With GGA-PBEsol, we obtain for MgHgSn2P4 (#82) (+1.6% strain along [001], no Poisson relaxation) an energy relative to the unstrained cell of 1.686 meV/atom and a uniaxial stress, positive in tension of 1.349 GPa.
With LDA, we obtain for KInS3 (Cmc21) a volume of 23.2 Å³ per atom.
With r²SCAN, we obtain for Pb4SnSTe4 (#166) (+1% biaxial strain parallel to (10-10)) a lowest optical phonon at the zone centre (negative if imaginary) of -35.95 cm⁻¹.
Calculations on Sb4Se3 (#166) (under an applied pressure of 3 GPa) with PET-OMat-S+D3(BJ) (machine-learned potential) yield a volume of 25.6 Å³ per atom.
Calculations on Tl2SnTe (I-42d) with GGA-PBEsol yield an energy of formation of 0.07 eV per atom.
Calculations on CaMg2Sb2 (#164) (+1.5% [11-20] uniaxial strain) with r²SCAN yield an energy relative to the unstrained cell of 1.430 meV/atom and a uniaxial stress, positive in tension of 1.083 GPa.
With GGA-PBEsol, we obtain for Sr2Ca2Ru4SiGe3 (#107) (remark: without LO-TO splitting) a top optical phonon of 371 cm⁻¹.
With HSE, we obtain for InBi2Te (#2) a calculated band gap of 0.00 eV.
With GGA-PBEsol, we obtain for CdSc3O (#221) a bulk modulus of 107 GPa.
With M08-HX, we obtain for VRuBi (#216) a calculated band gap of 3.30 eV.
With HISS, we obtain for arsenopyrite-type IrN2 (+2.4% biaxial strain parallel to (010)) a calculated smallest direct gap of 2.040 eV, an energy relative to the unstrained cell of 32.63 meV/atom and a mean in-plane stress, positive in tension of 23.24 GPa.
With r²SCAN, we obtain for KCuCl2 (I-42d) (+0.75% biaxial strain in the (001) plane) an energy relative to the unstrained cell of 0.463 meV/atom and a mean in-plane stress, positive in tension of 0.412 GPa.
Calculations on MgMnO2 (#123) with r²SCAN (remark: not the ground state) yield an energy of formation of -2.37 eV per atom.
Calculations on CSi9 (I-4) with GFN1-xTB (tight binding) yield a volume of 19.3 Å³ per atom.
With GGA-PBEsol, we obtain for ScNi2P2 (P-3m1) a volume of 14.0 Å³ per atom.
Calculations on AlN (#216) with vdW-DF2 yield a volume of 10.9 Å³ per atom. In experiments on AlN (P63mc), the volume is 10.43 Å³/atom (diffraction).